With SevenNet-0 (machine-learned potential), we obtain for alpha-CsCl in Pm-3m (-1% biaxial strain in the (111) plane) an energy relative to the unstrained cell of 0.367 meV/atom and a mean in-plane stress, positive in tension of -0.156 GPa.

With PBE+D3(BJ), we obtain for ordered MoS1.25Se0.75 in Pm, no. 6 (biaxial ε∥ = -0.8%, (001) plane) a lattice constant a of 5.483 Å, a lattice constant b of 3.170 Å, a lattice constant c of 12.45 Å, a density of 5.995 g/cm³, a mean distance to the nearest neighbour of 2.425 Å and a shortest distance from S to its first shell of neighbours of 2.389 Å.

With DFT (PBEsol), we obtain for PdPtTe2 in Pmmm, no. 47 (uniaxial strain ∥ [001]: -1.5%) a calculated band gap of 0.00 eV.

With CHGNet 0.3.0 (machine-learned potential), we obtain for L10 NiFe in P4/mmm (-0.5% biaxial strain in the (001) plane) an energy relative to the unstrained cell of 0.126 meV/atom and a mean in-plane stress, positive in tension of -0.370 GPa.

Calculations on CPb3 in Pm, no. 6 with PET-OMAD-S (machine-learned potential) yield an energy of formation of 0.68 eV/atom.

Calculations on NbMnC in Pnc2, no. 30 (uniaxial strain ∥ [001]: +2.4%) with DFT (PBEsol) yield a net moment of 0.51 μB/atom.

With DFT (PBE), we obtain for MnFePt2Ni4 in C2/m, no. 12 a lattice constant a of 8.981 Å, a lattice constant b of 5.316 Å, a lattice constant c of 5.214 Å, a density of 12.05 g/cm³, a mean distance to the nearest neighbour of 2.607 Å and a β of the conventional cell of 125.5 °.

With DFT (PBEsol), we obtain for HgSi4 in Ccce, no. 68 (cell parameters taken from CuSi4) a mean distance to the nearest neighbour of 2.302 Å and a mean distance from the Hg site to its 8 nearest neighbours of 2.561 Å.

With DFT (LDA), we obtain for MgSnGe2O4 in I4mm, no. 107 (pressurized to 1.5 GPa) a calculated smallest direct gap of 1.385 eV.

Calculations on PdNi3GeSi3 in Pm, no. 6 with SCAN (remark: doubtful: it includes the strain energy of another functional's geometry) yield an energy of formation of -0.46 eV/atom.

With DFT (LDA), we obtain for MnSe in Pmc2_1, no. 26 (uniaxial strain ∥ [100]: -1%) (remark: doubtful) a calculated band gap of 0.81 eV. In experiments on unstrained MnSe (NaCl type, Fm-3m), the band gap is 2.5 eV.

Calculations on In2AlGaAs4 in Pm with DFT (PBE) yield a density of 4.907 g/cm³, a mean distance to the nearest neighbour of 2.529 Å, a lattice constant a of 6.899 Å, a lattice constant b of 4.203 Å, a lattice constant c of 7.306 Å and a β of the conventional cell of 90.09 °.

Calculations on Sn2PtSe6 in P-3m1 with PW91 yield a calculated band gap of 0.00 eV.

With DFT (PBEsol), we obtain for a 2D form of LaLuGeI2 (remark: doubtful: the gap is so narrow that the bands may be inverted) a mean electron mass of 0.20 m_e.

With PW91, we obtain for Hf3N4 in I-43d, no. 220 a volume of 15.6 Å³/atom.

Calculations on CoPt in Pm-3m, no. 221 with DFT (PBE) yield an energy of formation of 0.06 eV/atom. In experiments on CoPt (P4/mmm), the formation enthalpy is -25 kJ/mol (thermochemical compilation).

Calculations on ordered Ge2.5Si0.5N4 in Pm, no. 6 (biaxial ε∥ = +2%, (100) plane) with DFT (r2SCAN) yield a calculated band gap of 2.71 eV.

With hybrid DFT (HSE06), we obtain for a 2D form of Sb2Te3 (biaxial in-plane strain ε = -0.5%) an ionization energy of 5.23 eV.

With DFT (PBE), we obtain for FeZnSSe in Cm, no. 8 a volume of 21.1 Å³/atom.

With DFT (r2SCAN), we obtain for IrPt in R-3m (remark: doubtful) a lattice constant c of 13.38 Å.

Calculations on ordered Si0.5Sn0.5 in P6_3/mmc, no. 194 with DFT (PBE) (remark: doubtful: it includes the strain energy of another functional's geometry) yield an energy of formation of 0.40 eV/atom.

With PET-MAD-S 1.6 (machine-learned potential), we obtain for ordered Sc0.5In0.5N in P4/mmm, no. 123 an energy relative to the P2/m order of 18.15 meV/atom.

With MACE-MPA-0 (machine-learned potential), we obtain for orthorhombic perovskite YGaO3 a volume of 11.4 Å³/atom.

Calculations on CoNiGeSi in Pm, no. 6 (biaxial ε∥ = +1%, (001) plane) with DFT (LDA) yield a volume of 12.1 Å³/atom.